Crystal & Symmetry & System & experiment & Functional & Remark & Calculated smallest direct gap [eV] \\
\hline
Hf$_2$SnGeO$_8$ & Cmmm, orthorhombic & +1% biaxial strain in the (001) plane & - & HSE06@PBE & - & 3.741 \\
NaCaLaI$_6$ & P312, trigonal & - & - & HSE06@PBE & doubtful & 6.082 \\
KNaH$_4$N$_2$ & Pm, monoclinic & - & - & DFT-r2SCAN & - & 2.603 \\
hexagonal Na3P & P63/mmc & - & - & HSE03 & - & 0.941 \\
Nowotny–Juza LiMgAs & - & +1.5% uniaxial strain along [001], other dimensions held & - & HSE06@PBE & - & 2.244 \\
InHF2 & P4/mmm & - & - & MS2 & - & 2.875 \\
ordered GeSe0.25S0.25Te0.5 & #10 & - & - & HSEsol & - & 0.285 \\
YInGa$_2$O$_6$ & R32, rhombohedral & - & - & HSE06@PBE & - & 3.539 \\
CdSnO$_2$ & P2$_1$/m, monoclinic & - & - & PW91 & - & 1.080 \\
In$_5$GaAs$_6$ & Cm, monoclinic & +3.6% biaxial strain in the (001) plane, other dimensions held & - & DFT-HSE06 & doubtful: the gap is so narrow that the bands may be crossed or inverted & 0.176 \\
anti-CdCl2-type Cs$_2$O & - & at 4 GPa & Cs2O (R-3m) at ambient pressure: smallest direct gap = 2.2 eV (powder, 4.2 K, optical absorption) & TPSS & - & 2.666 \\
TlAu$_3$O$_2$ & P-3m1, trigonal & - & - & MS2 & - & 1.210 \\
TaO2F & P4/mmm & - & TaO2F (Pm-3m): optical gap = 4.1 eV (powder, diffuse reflectance) & PBE0@PBE & - & 5.068 \\
MoSeTe & P-6m2 & - & - & DFT (LDA) & - & 0.716 \\
CaCH$_2$O$_3$Cl & C2/m, monoclinic & -1% biaxial strain in the (001) plane & - & HSE06@PBE & - & 5.252 \\
Mo4S3Te5 & Cm & -1.5% uniaxial strain along [100] & - & DFT (LDA) & - & 0.264 \\
WMoSe4 & - & sheet, +2.25% uniaxial strain along a shortest lattice vector & - & DFT-HSE06 & - & 2.026 \\
SnBi$_2$Sb$_2$Te$_7$ & P-3m1, trigonal & at 1.5 GPa & - & HSE06@PBE & doubtful: the step to a band edge, which was taken from another method's bands, may not hold here & 0.223 \\
TiO$_2$ & P4$_2$/nmc, tetragonal & - & TiO2 (anatase, I41/amd): smallest direct gap = 3.98 eV (experiment quoted from earlier work) & r2SCAN+SOC & - & 2.969 \\
BaSnZr$_2$O$_6$ & Pmm2, orthorhombic & -1% biaxial strain in the (001) plane & - & PBE0@PBE & - & 4.959 \\
CdHgSe$_2$ & P-4m2, tetragonal & -3% biaxial strain in the (001) plane & - & PBE0 & - & 0.865 \\
MgZnAsCl & - & atomically thin sheet & - & DFT-HSE06 & - & 1.996 \\
W$_2$MoO$_9$ & Cmmm, orthorhombic & at 5 GPa & - & GLLB-SC & - & 2.277 \\
MgCdZnO$_3$ & P3m1, trigonal & +1% biaxial strain in the (0001) plane & - & DFT-HSE06 & - & 1.323 \\